1. C10H26Co3N4O20P4 (space group P-1): HSE theoretical direct gap Eg^dir 4.83 eV
2. Ti6RhAu (space group Pm-3): r²SCAN main component Vzz of the EFG tensor at Ti 4.64 ×10²¹ V/m², EFG asymmetry parameter η at the Ti site 0.36, size of the Ti NMR quadrupolar coupling CQ 27.7 MHz, max. NQR freq. (Ti) 5.86 MHz, main component Vzz of the EFG tensor at Rh 0.51 ×10²¹ V/m², EFG asymmetry parameter η at the Rh site 0.53
3. Rb2Gd4Ag4S9 (space group #12): r²SCAN mean atomic volume 24.4 Å³ per atom
4. Zr6PtIn2 (space group #189): r²SCAN 4d-projected electron count per Zr site in the occupied bands 3.0, barycentre of the filled part of the Zr 4d band referenced to the Fermi energy -1.44 eV, 5d-projected electron count per Pt site in the occupied bands 8.7, barycentre of the filled part of the Pt 5d band referenced to the Fermi energy -4.37 eV, 5s-projected electron count per In site in the occupied bands 1.2, barycentre of the filled part of the In 5s band referenced to the Fermi energy -5.80 eV
5. Sc2Ru3Ir (space group #194): r²SCAN absorption cross section per unit volume of a small sphere in water from 400 to 700 nm 9.8 μm²/μm³, absorption cross section per unit volume of a small sphere in water from 700 to 1350 nm 2.9 μm²/μm³
6. YScAl2 (space group #123): r²SCAN real part of the dielectric constant at a wavelength of 633 nm 1.3, imaginary dielectric function ε2(633 nm) 30
7. K8AlSb4 (space group Fd-3m): r2SCAN+rVV10 average K Bader charge 0.72 e, average Al Bader charge 1.43 e, average Sb Bader charge -1.81 e
8. ziesite (copper(II) pyrovanadate): r²SCAN largest spin magnetic moment in an atom-centered sphere 0.66 Bohr magnetons, energy difference E_non-AM − EAM between the most stable non-altermagnetic and altermagnetic orders -9.3 meV per magnetic atom; vs observed: Cu2V2O7 (Fdd2): ordered moment = 0.93 μB (for Cu, neutron diffraction)
9. D019 MoIr3: r²SCAN shear elastic modulus 203 GPa, Young modulus 514 GPa, ν 0.27, ρ_calc 19.4 g/cm^3, incompressibility K 366 GPa, universal anisotropy index (5G_V/GR + KV/KR − 6) 0.09
10. Ra2TeF2 (space group #139): r2SCAN+rVV10 electron density-of-states effective mass 0.70 m_0, effective density of states in the conduction band at 300 K 1.5e+19 per cm³, E_CB2 − E_CB1 0.23 eV, hole effective mass 0.88 m_0, valence band DOS mass 6.9 m_0, NV (300 K) 4.6e+20 per cm³
11. Cs2KPd3F12 (space group #5): r²SCAN shortest Pd–F bond length 1.91 Å, shortest K–F bond length 2.70 Å, shortest Cs–F bond length 2.85 Å
12. CuV4Te8 (space group F-43m): r2SCAN+rVV10 stiffness matrix element C11 90.1 GPa, stiffness matrix element C12 38.1 GPa, stiffness matrix element C44 25.4 GPa
13. Sr3Pd20Ge6 (space group #225): r²SCAN main component Vzz of the EFG tensor at Ge 4.34 ×10²¹ V/m², EFG asymmetry parameter η at the Ge site 0.00, size of the Ge NMR quadrupolar coupling CQ 20.6 MHz, max. NQR freq. (Ge) 3.43 MHz
14. KUBr6 (space group #12): r2SCAN+rVV10 shifted to the HSE06 gap optical absorption edge at 1 μm⁻¹ (direct transitions only) 3.20 eV, theoretical absorption onset energy minus bandgap 0.43 eV, optical absorption edge at 10 μm⁻¹ (direct transitions only) 3.39 eV, direct contribution to the absorption coefficient at 589 nm 0.00 per μm, maximum theoretical PV efficiency for a 0.5-micrometer-thick absorber (direct absorption only) 2.5 %
15. Na2AgPSe4 (space group #82): r2SCAN+rVV10 shifted to the HSE06 gap refractive index perpendicular to the c axis at 589 nm 2.68, RI at 589 nm (along c) 2.47
16. LaMnNi4H7 (space group #216): r²SCAN shortest Ni–H bond length 1.63 Å, shortest Mn–H bond length 1.92 Å, shortest La–H bond length 2.69 Å
17. Ni2ZnGa2 (space group #164): r²SCAN position of the reflectivity dip 570 nm, reflectance at the local minimum of the reflection spectrum 40 %
18. SrYGa3 (space group #63): r²SCAN shear elastic modulus 38.8 GPa, Young modulus 95.2 GPa, ν 0.23, ρ_calc 5.18 g/cm^3, incompressibility K 57.7 GPa, universal anisotropy index (5G_V/GR + KV/KR − 6) 0.15
19. perovskite cadmium metastannate: r²SCAN CBM effective mass 0.20 m_0
20. Tl3YBi2Te6 (space group #12): r2SCAN+rVV10 avg. Bader vol. (Tl) 31.8 Å3, avg. Bader vol. (Y) 16.9 Å3, avg. Bader vol. (Bi) 26.7 Å3, avg. Bader vol. (Te) 41.7 Å3
21. ScZr5Al2 (space group #55): r²SCAN stiffness matrix element C44 66.6 GPa, stiffness matrix element C55 67.4 GPa, stiffness matrix element C66 34.8 GPa
22. Mg6PtZn (space group #139): r²SCAN 5d-projected electron count per Pt site in the occupied bands 9.5, barycentre of the filled part of the Pt 5d band referenced to the Fermi energy -3.48 eV, 3d-projected electron count per Zn site in the occupied bands 10, barycentre of the filled part of the Zn 3d band referenced to the Fermi energy -7.84 eV
23. TlAgSrF6 (space group P42nm): r²SCAN avg. Bader vol. (Tl) 15.5 Å3, avg. Bader vol. (Ag) 21.0 Å3, avg. Bader vol. (Sr) 17.8 Å3, avg. Bader vol. (F) 17.3 Å3
24. Ca4Ni2Zn3 (space group #12): r²SCAN Im ε_inter at ħω = 0.5 eV 73, Im ε_inter at ħω = 0.75 eV 55, Im ε_inter at ħω = 1 eV 33, Im ε_inter at ħω = 1.25 eV 23, Im ε_inter at ħω = 1.5 eV 16, Im ε_inter at ħω = 2 eV 10
25. Ni2Pt5Si (space group #55): r²SCAN mean atomic volume 13.9 Å³ per atom
26. ZrRuPtIn (space group #119): r²SCAN avg. Bader vol. (Zr) 12.6 Å3, avg. Bader vol. (Ru) 19.1 Å3, avg. Bader vol. (Pt) 21.7 Å3, avg. Bader vol. (In) 15.6 Å3
27. K2TlLaBr6 (space group R3): r2SCAN+rVV10 average K Bader charge 0.85 e, average Tl Bader charge 0.70 e, average La Bader charge 2.02 e, average Br Bader charge -0.74 e
28. Ca2IrPd3Ge4 (space group P-4m2): r²SCAN DOS(EF) (with SOC) 0.38 per eV per atom
29. FeCo6 (space group #148): r²SCAN Fermi-level DOS projected onto Fe 3d orbitals (per eV per Fe atom) 0.43, Fermi-level DOS projected onto Co 3d orbitals (per eV per Co atom) 0.82
30. La2AgAu2 (space group #127): r²SCAN L* value 77, a* value 3, colour coordinate b* 14, chroma (C*ab) 15
31. C10H8ClCuN2S (space group #2): r2SCAN+rVV10 shifted to the HSE06 gap theoretical absorption onset energy minus bandgap 0.08 eV, optical absorption edge at 10 μm⁻¹ (direct transitions only) 2.56 eV, direct contribution to the absorption coefficient at 589 nm 0.00 per μm, maximum theoretical PV efficiency for a 0.5-micrometer-thick absorber (direct absorption only) 12.9 %
32. SrMn3P2 (space group C2/m): r²SCAN logarithmic volume derivative of the magnetic moment 0.64, incompressibility K 35.8 GPa